Within DFT-r2SCAN, Zn_Au (13-fold site) in γ-brass Au5Cd8 (1 in 10) is found to have a cell parameter a of 9.996 Å, a mean distance between the dopant and its 13 nearest neighbours of 3.049 Å and a lattice volume change on a per-atom basis of -0.256 %.
A 2D slab of HfSnS4 was studied in DFT-PBE, where its cell parameter a equals 3.660 Å, its b-axis lattice constant equals 6.434 Å, its mean nearest-neighbour (NN) spacing equals 2.562 Å, its vertical height h between the lowest and highest atoms equals 2.927 Å and its mean bond length at the S site for 3-fold coordination equals 2.582 Å.
Within DFT (LDA), TiO2(B) is found to have a cell parameter a of 12.08 Å, a b-axis lattice constant of 3.704 Å, a c of 6.477 Å, a mass density of 3.828 g/cm^3, a mean nearest-neighbour (NN) spacing of 1.839 Å and a β (conventional cell) of 107.0 deg. Experimentally, it has a = 12.179, b = 3.741, c = 6.525 Å (powder, diffraction, on the paper's own axes) and a density of 3.73 g/cm³ (TiO2(B), monoclinic).
Within DFT-PBE, Br_Te (next to 2 Na and 4 Sc) in NaLiSc2Te4 (P4/mmm) (6.25% Br) is found to have a cell parameter a of 6.043 Å, a c of 5.819 Å, a mean distance between the dopant and its 6 nearest neighbours of 3.035 Å and a lattice volume change on a per-atom basis of -0.257 %.
Within DFT-PBEsol, Ti substituting for Sc in ScCuSi (P31m) (1 in 9) is found to have a cell parameter a of 6.288 Å, a c of 3.895 Å, a mean distance between the dopant and its 15 nearest neighbours of 2.933 Å and a lattice volume change on a per-atom basis of -1.392 %.
Within DFT-PBE, F substituting for O (site 5 of 5) in Ba2TiSnO6 (Pmm2) (1 in 24) is found to have a cell parameter a of 4.115 Å, a b-axis lattice constant of 8.167 Å, a c of 4.177 Å, an avg. dopant–NN distance of 2.253 Å and a lattice volume change on a per-atom basis of 0.702 %.
Within PBE+D3(BJ), 2H-SnS2 (P-3m1) (under +1.6% of biaxial strain in the (0001) plane) is found to have a cell parameter a of 3.728 Å and a c of 5.716 Å. In the lab, unstrained SnS2 (trigonal layered, P-3m1) shows a = 3.646, c = 5.893 Å (single crystal, single-crystal XRD).
Within DFT-PBE, YNbC2 (R-3m) is found to have a cell parameter a of 3.307 Å and a c of 16.77 Å.
Within DFT-PBE, Cl_C in LaB4C2 (Amm2) (1 in 8) is found to have a cell parameter a of 3.948 Å, a b-axis lattice constant of 6.959 Å, a c of 5.723 Å, a mean distance between the dopant and its 4 nearest neighbours of 2.608 Å and a lattice volume change on a per-atom basis of 13.32 %.
Within DFT-PBE, diamond cubic Si (Fd-3m) is found to have a cell parameter a of 5.468 Å, a mass density of 2.282 g/cm^3, a mean nearest-neighbour (NN) spacing of 2.368 Å and a mean bond length at the Si site for 4-fold coordination of 2.368 Å. Measurements on it find a = 5.43 Å (face-centred cubic) and a density of 2.329 g/cm³ (diamond, 300 K).
Zn6S5Se (P1) was studied in DFT-PBE, where its cell parameter a equals 3.881 Å, its b-axis lattice constant equals 6.364 Å and its c equals 10.27 Å.
Within DFT-r2SCAN, Zn_Fe in ferrite (Fe) (12.5% Zn) is found to have a cell parameter a of 2.870 Å, a mean distance between the dopant and its 8 nearest neighbours of 2.486 Å and a lattice volume change on a per-atom basis of 1.026 %.
Within DFT-PBEsol, TiGeO4 (Cmmm) is found to have a cell parameter a of 6.403 Å, a b-axis lattice constant of 6.429 Å, a c of 2.894 Å, a mass density of 5.143 g/cm^3, a mean nearest-neighbour (NN) spacing of 1.912 Å and a separation of the closest pair of atoms of 1.898 Å.
Within DFT-PBEsol, fluorite-type PtSn2 is found to have a cell parameter a of 6.457 Å, a mass density of 10.67 g/cm^3, a mean nearest-neighbour (NN) spacing of 2.796 Å and a separation of the closest pair of atoms of 2.796 Å. In the lab, it shows a = 6.439 Å (diffraction).
Within DFT-PBEsol, ordered Hf0.4Zr0.6N (Immm) is found to have a cell parameter a of 3.200 Å, a b-axis lattice constant of 4.529 Å, a c of 16.03 Å, a mass density of 10.02 g/cm^3, a mean nearest-neighbour (NN) spacing of 2.243 Å and a mean bond length at the Hf site for 6-fold coordination of 2.244 Å.
Within DFT-PBEsol, CoFe (Cmmm) is found to have a cell parameter a of 2.779 Å, a b-axis lattice constant of 3.975 Å, a c of 3.939 Å, a mass density of 8.761 g/cm^3, a mean nearest-neighbour (NN) spacing of 2.410 Å and a separation of the closest pair of atoms of 2.410 Å. Experimentally, CoFe (phase not stated) has a density of 8031 kg/m³, or 8.031 g/cm³.
Na2SeO (P4/mmm) was studied in DFT-PBE, where its cell parameter a equals 2.916 Å, its c equals 7.789 Å, its mass density equals 3.534 g/cm^3, its mean nearest-neighbour (NN) spacing equals 2.551 Å and its separation of the closest pair of atoms equals 2.429 Å.
N substituting for C (next to 1 V) in InVC2 (P3m1) (25% N) was studied in DFT-PBE, where its cell parameter a equals 3.499 Å, its c equals 10.40 Å, its avg. dopant–NN distance equals 1.885 Å and its lattice volume change on a per-atom basis equals -1.821 %.
Sn_Si in CrSi2 (P6422) (1 in 18) was studied in DFT-r2SCAN, where its cell parameter a equals 4.418 Å, its c equals 6.383 Å, its mean distance between the dopant and its 10 nearest neighbours equals 2.605 Å and its lattice volume change on a per-atom basis equals 3.422 %.
Within DFT-PBE, MnNiAl2 (P4/mmm) is found to have a cell parameter a of 2.800 Å, a c of 6.426 Å, a mass density of 5.524 g/cm^3, a mean nearest-neighbour (NN) spacing of 2.526 Å and a separation of the closest pair of atoms of 2.502 Å.
TaWMo (Cmmm) was studied in DFT-PBE, where its cell parameter a equals 3.212 Å, its b-axis lattice constant equals 13.55 Å, its c equals 4.588 Å, its mass density equals 15.33 g/cm^3, its mean nearest-neighbour (NN) spacing equals 2.743 Å and its separation of the closest pair of atoms equals 2.712 Å.
chalcopyrite CuAlSe2 (I-42d) was studied in DFT (LDA), where its cell parameter a equals 5.508 Å and its c equals 10.94 Å. Measurements on it find a = 5.617, c = 10.92 Å (chalcopyrite, 298 K).
In3PAsSb (P3m1) was studied in DFT-PBEsol, where its cell parameter a equals 4.356 Å and its c equals 10.71 Å.
Within PBE+D3(BJ), MoSeTe (P3m1) is found to have a cell parameter a of 3.380 Å, a c of 26.35 Å, a mass density of 7.705 g/cm^3, a mean nearest-neighbour (NN) spacing of 2.593 Å and a mean interlayer d-spacing of 6.588 Å.
Sc_Hf (site 2 of 3) in Hf6ZrC7 (R-3m) (5.56% Sc) was studied in DFT-PBE, where its cell parameter a equals 3.293 Å, its c equals 56.45 Å, its mean distance between the dopant and its 6 nearest neighbours equals 2.349 Å and its lattice volume change on a per-atom basis equals 0.044 %.
ordered WGe0.5Si1.5 (Aem2) was studied in DFT (LDA), where its cell parameter a equals 9.086 Å, its b-axis lattice constant equals 4.544 Å and its c equals 7.865 Å.
O_F in CaF2 (I4/mmm) (under -2% of biaxial strain in the (001) plane, 6.25% O) was studied in DFT-PBEsol, where its cell parameter a equals 3.760 Å, its c equals 5.534 Å, its mean distance between the dopant and its 4 nearest neighbours equals 2.347 Å and its lattice volume change on a per-atom basis equals 0.750 %.
Sn substituting for Sb in InGaAsSb (P3m1) (1 in 9) was studied in DFT-PBE, where its cell parameter a equals 4.360 Å, its c equals 7.227 Å, its mean distance between the dopant and its 4 nearest neighbours equals 2.702 Å and its lattice volume change on a per-atom basis equals -0.022 %.
Within DFT-PBEsol, Zn_Pd in PtPdSi (C2/m) (1 in 8) is found to have a cell parameter a of 6.948 Å, a b-axis lattice constant of 4.010 Å, a c of 6.964 Å, a mean distance between the dopant and its 10 nearest neighbours of 2.677 Å and a lattice volume change on a per-atom basis of 0.333 %.
ordered In0.4Ga0.6As (Cm) was studied in DFT-PBEsol, where its cell parameter a equals 7.141 Å, its b-axis lattice constant equals 4.124 Å and its c equals 17.05 Å.
Within DFT-r2SCAN, Nb_Mo in MoSiC2 (P3m1) (25% Nb) is found to have a cell parameter a of 3.134 Å, a c of 5.540 Å, a mean distance between the dopant and its 4 nearest neighbours of 2.111 Å and a lattice volume change on a per-atom basis of 1.397 %.
Within rev-vdW-DF2, NbWSe2Te2 (P-6m2) is found to have a cell parameter a of 3.493 Å and a c of 13.33 Å.